Calculated properties

1. Si6Ge5Sn (Cm): GFN1-xTB (tight binding) volume 23.6 Å³/atom
2. B11 ZrAg (P4/nmm), -0.5% biaxial strain in the (100) plane: r²SCAN+rVV10 density of states within about 0.2 eV of the Fermi level 0.539 states/eV per atom, mean Fermi velocity 5.015 10⁵ m/s
3. NaInCu2O4 (Amm2): PBE+D3 formation energy -0.92 eV/atom
4. NaCuCl2 (P4/mmm): DFT-PBE elastic constant C33 54.91 GPa, elastic constant C44 14.16 GPa
5. Pt (Fm-3m): DFT-PBEsol (remark: doubtful) elastic constant C11 362.4 GPa, elastic constant C12 257.8 GPa, Poisson's ratio (Hill average) 0.394, longitudinal speed of sound in a polycrystal 4.200 km/s [measured: C11 346.7 GPa (single crystal, 300 K), C12 250.7 GPa (fcc, 298 K), Poisson's ratio 0.38 (polycrystal, 295 K), longitudinal speed of sound 3.96 km/s (polycrystal, 293 K)]
6. Ge3Sn (P6_3mc): DFT-PBE lowest optical phonon at the zone centre (negative if imaginary) 37.22 cm⁻¹
7. PtNiAl3 (P3m1), at 16 GPa: DFT-r2SCAN change in volume -8.246 %
8. fcc aluminum: DFT-PBE volume 16.5 Å³/atom [measured: volume 16.60 Å³/atom (diffraction)]
9. CuAu-ordered Ga2SbAs (P-4m2), (100)-plane biaxial strain: +0.75%: PW91 energy relative to the unstrained cell 1.098 meV/atom, mean in-plane stress, positive in tension 0.844 GPa
10. Zr3Si3N8 (R3), (0001)-plane biaxial strain: +1.2%: DFT-PBEsol strain normal to the (0001) plane -0.573 %
11. monoclinic Li2MnO3, uniaxial strain ε = -1.5% along [100]: DFT-PBEsol (remark: not the ground state) longest distance from O to its first shell of neighbours 2.133 Å, mean transverse strain 0.299 %
12. barium aluminum tantalate (P4/mmm): DFT-r2SCAN (remark: doubtful) electron effective mass 0.45 m_e